Simulation summary

CuAu4 [I4/mmm], Pd incorporated on the Au sublattice (next to 8 Au and 4 Cu), 1 in 20
functional: r2SCAN+SOC
remark: doubtful: the k-mesh, or the interpolation on it, may be too coarse
average DOS within approximately ±0.4 eV of the Fermi level: 0.265 states/eV per atom

orthorhombic GaAgSe2
functional: PET-OMAD-S (machine-learned potential)
mean atomic volume: 24.3 A^3/atom
observed: GaAgSe2 (I-42d): volume 24.26 Å³/atom (diffraction)

TaSi6C7 [R3m]
functional: r2SCAN
remark: doubtful: the average over energy may be far from the value at the Fermi level itself, and can even change the other way
average DOS within approximately ±0.4 eV of the Fermi level: 0.136 states/eV per atom

CrBaO4 [I4_1/amd], (100) surface, 7.8 Å film
functional: r2SCAN
E_vac − E_CBM: 4.31 eV

4H-SiC, Ni incorporated on the Si sublattice (site 2 of 2), 1 in 16
functional: r2SCAN
substitution energy E_sub: 4.20 eV

Ru6TiSi5 [Cmmm], (010) surface, 12.4 Å film
functional: HSE06
remark: doubtful: it includes the strain energy of another functional's geometry
surface energy: 1.83 J m-2

Cu3Ag2Pt [R3m]
functional: PET-OMat-S (machine-learned potential)
incompressibility: 133 GPa

Ir8Mn [I4/mmm], Ru incorporated on the Ir sublattice (next to 10 Ir and 2 Mn), 1 in 24
functional: PBEsol
substitution energy E_sub: 0.01 eV

Nb2TaGe2 [P4/mbm]
functional: r2SCAN
lattice parameter along the a axis: 6.835 Å
c-axis length: 3.558 Å
ρ: 10.23 g/cm3
average nearest-neighbour interatomic distance: 2.608 Å
minimum atomic pair distance r_min: 2.571 Å

NiSe2O5 [C2/c]
functional: LDA
remark: doubtful
calculated maximum bandgap in the neighbourhood of the Fermi energy: 1.065 eV

Mn2Fe [C2/c], (001) surface, 3.9 Å film
functional: MEAM (force field)
surface energy: 1.54 J m-2

BaAs2P [C2/m], (001) surface, 13.5 Å film
functional: HSE06
calculated Eg (direct): 1.047 eV

CrTi3N4 [Pmmm], neutral N vacancy (site 3 of 3), 32-atom cell
functional: HSE06
largest on-site spin moment: 2.555 μ_B

MoNbV2Te8 [Pmm2], neutral H at an interstitial site, 24-atom cell
functional: r2SCAN
average DOS within approximately ±0.4 eV of the Fermi level: 0.356 states/eV per atom
spin polarization P close to the Fermi level: 30.89 %
total spin moment per cell: 3.484 μ_B
largest on-site spin moment: 1.332 μ_B

Cu2YMg2Ge2 [R-3m], (11-20) surface, 8.4 Å film
functional: r2SCAN
vacuum work function: 3.88 eV

PtCu [I41/amd], (001) surface, 15.2 Å film
functional: r2SCAN+SOC
surface energy: 2.01 J m-2

Mo2V5 [C2/m], (100) surface, 13.4 Å film
functional: r2SCAN+SOC
remark: doubtful: it includes the strain energy of another functional's geometry
surface energy: 3.10 J m-2

AgLa6Mg5 [Cmmm], (010) surface, 16.5 Å film
functional: r2SCAN
average nearest-neighbour interatomic distance: 3.325 Å
z_max − z_min of the slab's atomic positions: 13.99 Å
minimum atomic pair distance r_min: 3.161 Å

SrLa5Ag6, (010) film, about 8 Å thick ({110} on the underlying cubic axes), with Au for the outermost Ag
functional: HSE06
calculated band gap: 0.00 eV

ZnAgHf, (10-10)-oriented film, about 13 Å thick (on the ordered crystal's own axes), with Cu for the outermost Ag
functional: optB88-vdW
vacuum work function: 4.47 eV

Pt3HfSe6Te2 [P3m1], P incorporated on the Se sublattice (site 2 of 6), 1 in 18
functional: BEEF-vdW
average DOS within approximately ±0.4 eV of the Fermi level: 0.318 states/eV per atom

SrLa2Rh9 [R-3m], neutral Rh vacancy (site 1 of 3), 36-atom cell, from the pure elements
functional: r2SCAN+D3(BJ)-ATM+SOC
remark: doubtful: it includes the strain energy of another functional's geometry
formation energy E_f: 1.74 eV

ordered ScZrFeSi0.5Ge1.5 [Cm]
functional: LDA
remark: doubtful: it includes the strain energy of another functional's geometry
ScZrFeGe2–ScZrFeSi2 mixing energy (C2/m endmembers as reference): -18.59 meV per atom

FeMn3 [P6_3/mmc], (0001) surface, 11.7 Å film
functional: PBEsol
average nearest-neighbour interatomic distance: 2.324 Å
z_max − z_min of the slab's atomic positions: 9.703 Å
minimum atomic pair distance r_min: 2.306 Å